Simulation summary

trigonal Mo₃Hf₃C₂N₄ in No. 156, +1.5% isotropic strain within the (11-20) plane by PET-MAD-S 1.6 (machine-learned potential) => atomic volume 11.4 Å3/atom
C15 ZrV2 in Fd-3m, -1.2% biaxial strain in the (001) plane by AM05 => atomic volume 16.0 Å3/atom [observed: unstrained ZrV2 (Fd-3m): volume 17.15 Å³/atom (diffraction)]
hexagonal Ga₂La in No. 191 by PET-OMat-S (machine-learned potential) => atomic volume 24.1 Å3/atom [observed: volume 23.72 Å³/atom (293 K, diffraction)]
rocksalt lead sulfide, +0.75% strain applied along the [001] axis by PBEsol => atomic volume 25.9 Å3/atom [observed: unstrained PbS (Fm-3m): volume 25.98 Å³/atom (200 K, diffraction)]
hexagonal In₂Ca in No. 194, -2.4% isotropic strain within the (0001) plane by PBEsol => atomic volume 25.1 Å3/atom
CuPt-ordered In2AsSb in R3m, +1.6% biaxial strain in the (11-20) plane by PBEsol => atomic volume 32.1 Å3/atom
B2 RhTi in No. 221 by r2SCAN => atomic volume 14.8 Å3/atom [observed: RhTi (P4/mmm): volume 14.60 Å³/atom (diffraction)]
Ga3BIn in Pm-3m by MACE-MPA-0 (machine-learned potential) => atomic volume 18.1 Å3/atom